| Crystal | Symmetry | Case | Theory | Remark | Result | lab value |
|---|---|---|---|---|---|---|
| YZnIn | Imma | -3% uniaxial strain along [010] | PBEsol | - | DOS within ~0.2 eV of E_F 0.858 states/eV per atom | - |
| hexagonal Be | P6_3/mmc | - | revPBE | without LO-TO splitting | top zone-centre optical mode 678 cm^-1 | - |
| rock-salt ZnTe | Fm-3m | - | r2SCAN | - | mean atomic volume 23.4 Å³/atom | ZnTe (F-43m): volume 28.08 Å³/atom (diffraction) |
| trigonal SnGe2S3 | P3m1 | - | PBE | - | E_form -0.27 eV/atom | - |
| Sn2GeTe3 | P-3m1 | - | PBEsol | - | lattice parameter along the a axis 4.323 Å; unit-cell parameter c 10.85 Å; calculated density 6.554 g/cm^3; avg. NN distance r_NN 3.057 Å; smallest first-neighbour distance of germanium 2.982 Å; distance from germanium to the furthest atom in its first coordination sphere 2.982 Å | - |
| trigonal TaSi4C3Ge2 | P3m1 | at 2 gigapascals | rVV10 | - | lattice parameter along the a axis 3.045 Å; unit-cell parameter c 17.94 Å; calculated density 5.469 g/cm^3; avg. NN distance r_NN 2.092 Å; smallest first-neighbour distance of tantalum 2.120 Å; distance from tantalum to the furthest atom in its first coordination sphere 2.120 Å | - |
| rhombohedral CoPdNi2 | R3m | - | PET-OMat-S (machine-learned potential) | - | lowest ω_opt(Γ) (< 0 if imaginary) 82.30 cm^-1 | - |
| rhombohedral ZnMn3O7 | R-3 | - | r2SCAN | - | net spin moment 0.82 μB per atom | - |
| HfZrO4 | Cmmm | - | revTPSS | doubtful: it includes the strain energy of another functional's geometry | ΔE (vs. R-3m phase) 12.14 meV atom⁻¹ | - |
| Ge2SSe | P21/m | - | PW91 | - | CBM effective mass 0.25 m_e | - |
| HfZn3 | Pm-3m | - | PET-OMAD-S (machine-learned potential) | - | mean atomic volume 15.8 Å³/atom | - |
| rhombohedral In2GaAlS6 | R3 | ordered, space group R3, 88% unlike pairs | PBEsol | - | calculated density 4.384 g/cm^3; avg. NN distance r_NN 2.432 Å; lattice parameter along the a axis 6.334 Å; unit-cell parameter c 33.92 Å | - |
| wurtzite AlN | P63mc | -2.25% uniaxial strain along [11-20] | PBE | - | ε(0) 8.6 | unstrained AlN (P63mc): static permittivity 8.8 (298 K) |
| tetragonal Rb2SrV2O7 | I4/mmm | - | r2SCAN | - | net spin moment 0.00 μB per atom | - |
| tetragonal YSc2Al2N5 | I4mm | - | PBEsol | - | E_form -1.54 eV/atom | - |
| orthorhombic Ba2SnTiO6 | Amm2 | - | r2SCAN | - | mean atomic volume 13.6 Å³/atom | - |
| monoclinic Hf2TiVN4 | P2/m | - | PBE | - | lattice parameter along the a axis 5.319 Å; cell parameter along the b axis 3.131 Å; unit-cell parameter c 5.418 Å; calculated density 10.01 g/cm^3; avg. NN distance r_NN 2.183 Å; cell angle beta (conventional cell) 109.8 deg | - |
| orthorhombic HfGeTe4 | Cmc2_1 | - | r2SCAN | - | calculated density 6.791 g/cm^3; avg. NN distance r_NN 2.736 Å; lattice parameter along the a axis 4.013 Å; cell parameter along the b axis 16.73 Å; unit-cell parameter c 11.09 Å; average nearest-neighbor distance at the 8-coordinate Hf site 2.967 Å | density 7.35 g/cm³ (orthorhombic, 113 K, X-ray density), a = 3.979, b = 15.953, c = 10.973 Å (290 K, diffraction, on the paper's own axes) |
| tetragonal Sr2TiSnO6 | P4/m | -0.75% equibiaxial strain in (110) | PBE | - | mean atomic volume 12.9 Å³/atom | - |
| rhombohedral ScZnAlO4 | R3m | - | PBEsol | doubtful | directional harmonic mean hole mass ⟨1/m_h*⟩⁻¹ 1.081 m_e | - |
| trigonal Sn3S2Te | P-3m1 | - | PBE | - | lowest ω_opt(Γ) (< 0 if imaginary) -59.78 cm^-1 | - |
| rhombohedral CdZnSn2O6 | R3 | - | PBEsol | - | Debye temperature (elastic) 370.2 K | - |
| VTe2 | - | two-dimensional crystal | PBE | doubtful | DOS within ~0.2 eV of E_F 0.608 states/eV per atom; spin polarization P close to the Fermi level 9.13 % | - |
| tetragonal Pb2ZrTiO6 | P4mm | uniaxial [100] strain of +1% | PBE | doubtful | directional harmonic mean hole mass ⟨1/m_h*⟩⁻¹ 0.566 m_e | - |